First-principles data

Crystal & Space group & Case & observed & Method & Result \\
\hline
YAlO3 & Imma, no. 74 & +0.75% [001] uniaxial strain & unstrained YAlO3 (Pnma): refractive index = 1.95; unstrained YAlO3 (orthorhombic distorted perovskite (Pbnm), Pnma): electronic permittivity = 3.625 (single crystal, along b, 300 K, spectroscopic ellipsometry) & DFT (PBEsol) & lowest optical-branch frequency at the BZ center (negative for an imaginary mode) 113.3 cm-1; ⟨ε∞⟩ 4.265; n∞ (orientational average) 2.065 \\
Pb2ZrTiO6 & Fm-3m, no. 225 & - & - & MACE-MPA-0 (machine-learned potential) & lowest optical-branch frequency at the BZ center (negative for an imaginary mode) -139.4 cm-1 \\
Cu2ScGaO4 & P-3m1 & - & - & DFT (PBE) & lowest optical-branch frequency at the BZ center (negative for an imaginary mode) 51.74 cm-1; ⟨ε∞⟩ 5.904 \\
ordered SnS0.5Se0.5 & Pmm2, no. 25 & - & - & PET-OMat-S (machine-learned potential) & lowest optical-branch frequency at the BZ center (negative for an imaginary mode) -79.56 cm-1 \\
ordered Mg0.375Zn0.625Te & Pm, no. 6 & - & - & MACE-MPA-0 (machine-learned potential) & lowest optical-branch frequency at the BZ center (negative for an imaginary mode) 39.42 cm-1 \\
In6SiS & P-6m2, no. 187 & - & - & MACE-MPA-0 (machine-learned potential) & lowest optical-branch frequency at the BZ center (negative for an imaginary mode) -55.01 cm-1 \\
Ga2AlAs3 & Imm2 & +1.5% biaxial strain in the (001) plane & - & GFN1-xTB (tight binding) & lowest optical-branch frequency at the BZ center (negative for an imaginary mode) 62.82 cm-1 \\
CaTi2GeO6 & Fm-3m, no. 225 & - & - & SevenNet-l3i5 (machine-learned potential) & lowest optical-branch frequency at the BZ center (negative for an imaginary mode) -240.4 cm-1 \\
MgPbCSe & R3m, no. 160 & - & - & MACE-MPA-0 (machine-learned potential) & lowest optical-branch frequency at the BZ center (negative for an imaginary mode) 91.26 cm-1 \\
orthorhombic MgSiN2 & Pna21 & -1% biaxial strain in the (010) plane & - & DFT (PBEsol) & lowest optical-branch frequency at the BZ center (negative for an imaginary mode) 214.3 cm-1; ⟨ε∞⟩ 4.415 \\
Ga3PAs2 & Cm & +2% uniaxial strain along [010], other dimensions held & - & DFT (PBE) & lowest optical-branch frequency at the BZ center (negative for an imaginary mode) 65.53 cm-1 \\
SiC & R-3m, no. 166 & - & - & PET-OMAD-S (machine-learned potential) & lowest optical-branch frequency at the BZ center (negative for an imaginary mode) 156.5 cm-1 \\
gahnite (ZnAl2O4) & - & -1.5% equibiaxial strain in (001) & unstrained ZnAl2O4 (spinel, Fd-3m): refractive index = 1.782 (at 589 nm) & DFT (PBE) & lowest optical-branch frequency at the BZ center (negative for an imaginary mode) 185.4 cm-1; ⟨ε∞⟩ 3.437; n∞ (orientational average) 1.854; optical anisotropy Δn (ne − no) 0.013 \\
TiO2 & P42/nmc, no. 137 & - & - & PET-OMat-S+D3(BJ) (machine-learned potential) & lowest optical-branch frequency at the BZ center (negative for an imaginary mode) -92.55 cm-1 \\
TaSiC2 & R3m, no. 160 & - & - & DFT-LDA & lowest optical-branch frequency at the BZ center (negative for an imaginary mode) 140.3 cm-1 \\
ordered Sn0.25Si0.75O2 & Pmmm, no. 47 & - & - & MACE-MPA-0 (machine-learned potential) & lowest optical-branch frequency at the BZ center (negative for an imaginary mode) 141.7 cm-1 \\